zinc-blende Si₀.₅Ge₀.₅, point defect As_Ge, substitution level 1/16
functional: GGA-PBEsol
substitution energy: 0.58 eV

ordered W₀.₇₅Mo₀.₂₅S₂ (space group P6̄m2, #187), point defect Ta_W (site 1 of 2), 16.7% Ta substitution
functional: LDA
remark: doubtful
total spin magnetic moment of the cell: 0.052 μ_B
largest local spin magnetic moment μ_spin: 0.029 μ_B

GeSb₂Se₂Te₂ (space group R3m, #160), point defect Cd_Sb (next to 6 Se), substitution level 1/8
functional: PET-OMat-S (machine-learned potential)
remark: doubtful: it includes the strain energy of another functional's geometry
substitution energy: -0.61 eV

(001)-oriented NaCl-type SnSe surface, 12.1-Å-thick slab
functional: GGA-PBE
ionization energy: 4.15 eV
experiment: SnSe (orthorhombic (GeS-type, Pnma)): ionisation energy = 4.92 eV ((100) face, XPS secondary cut-off)

Si₃C (space group P3m1, #156), neutral point defect C_Si (site 3 of 9), carbon-rich, 36 atoms/cell
functional: GGA-PBEsol
defect formation enthalpy ΔH_f: -0.59 eV

L12 Pt₃Ni (space group Pm3̄m, #221)
functional: MACE-MPA-0 (machine-learned potential)
K_0: 240 GPa

CdZn₂Hg₃S₃Se₃ (space group P31m, #157)
functional: r2SCAN+rVV10
calculated electronic band gap: 0.49 eV

In₂ZnTeSe₃ (space group Cm, #8)
functional: GGA-PBEsol
average volume per atom: 28.3 Å3/atom